crystal	symmetry	case	measured	functional	remark	volume [Å^3/atom]
Pd3GeSe5	R3	-	-	DFT (r2SCAN)	-	20.2
Co5Mn2	R-3m	-	-	SevenNet-0 (machine-learned potential)	-	10.8
In4AuLiSr2	Amm2	-	-	r²SCAN+rVV10	-	25.5
Hg4MgS3Se2	R3m	-	-	DFT (r2SCAN)	-	26.7
Ba2SrI6	P-62m	+1.6% uniaxial strain along [11-20]	-	DFT (PBEsol)	-	38.7
WYF6	Fm-3m	biaxial ε∥ = +1%, (001) plane	-	CHGNet 0.3.0 (machine-learned potential)	-	20.5
MoMn2N	R3m	biaxial ε∥ = -2%, (11-20) plane	-	DFT (PBEsol)	-	10.2
Pd2Au3AgIn3	P-62m	at 10 GPa	-	DFT (PBEsol)	-	16.6
C5H13N3O3	P-1	-2% biaxial strain in the (001) plane	unstrained C5H13N3O3 (P-1): volume 9.02 Å³/atom (120 K, diffraction)	r²SCAN+rVV10	-	8.4
Ag2TeCl6	R-3	biaxial ε∥ = -0.5%, (11-20) plane	-	rev-vdW-DF2	-	25.2
bismuth selenide	P31c	-	Bi2Se3 (R-3m): volume 28.38 Å³/atom (diffraction)	DFT (r2SCAN)	-	30.8
CrAs	I41md	-	CrAs (Pnma): volume 15.57 Å³/atom (diffraction)	MS1	-	16.6
Ni3Pd3Fe2	Pmmm	biaxial ε∥ = -1%, (001) plane	-	DFT (PBEsol)	-	12.3
CoCu4Al7	Cmm2	at 16 GPa	-	DFT (PBEsol)	-	12.4
α-nitrogen (N)	-	pressure: 1 GPa	-	r²SCAN+D3(BJ)	doubtful: the pseudopotential, basis or grid may have caused an error	17.1
Pt7Ti	P-6m2	-	-	hybrid DFT (HSE06)	-	15.1